First-principles data

formula & space group & system & theory & volume [Å³/atom] & observed \\
\hline
tetragonal HfTaNb$_{2}$C$_{4}$ & I$\bar{4}$m2 & - & DFT-PBEsol & 11.3 & - \\
trigonal ordered Sc$_{0.5}$In$_{0.5}$N & P3m1 & (0001) plane strained biaxially by -1% & DFT-PBEsol & 14.6 & - \\
trigonal TiTaN & P3m1 & - & PET-OMat-S (machine-learned potential) & 13.0 & - \\
cubic KAg$_{3}$Cl$_{4}$ & Pm$\bar{3}$m & - & PBE+D4 & 23.3 & - \\
Ti2VCN2 & P3m1 & - & PET-MAD-S 1.6 (machine-learned potential) & 9.4 & - \\
c-boron nitride & - & P = 8 GPa & DFT-r2SCAN & 5.8 & BN (F-43m) at ambient pressure: volume 5.91 Å³/atom (diffraction) \\
cubic cadmium sulfide & F$\bar{4}$3m & - & DFT-PBEsol & 24.7 & volume 24.81 Å³/atom (diffraction) \\
fluorite-type platinum dialuminide & - & - & LAK & 17.3 & volume 17.20 Å³/atom (diffraction) \\
bcc molybdenum & - & P = 2.5 GPa & DFT-PBE & 15.7 & Mo (Im-3m) at ambient pressure: volume 15.58 Å³/atom (diffraction) \\
beta-tin & - & - & DFT-PBEsol & 26.9 & volume 27.06 Å³/atom (298 K, diffraction) \\
hexagonal ordered Ti$_{0.75}$Zr$_{0.25}$N & P$\bar{6}$m2 & - & DFT-PBEsol & 9.9 & - \\
MAX-phase Ti$_{2}$AlN & - & (0001) plane strained biaxially by -0.5% & DFT-PBE & 13.1 & - \\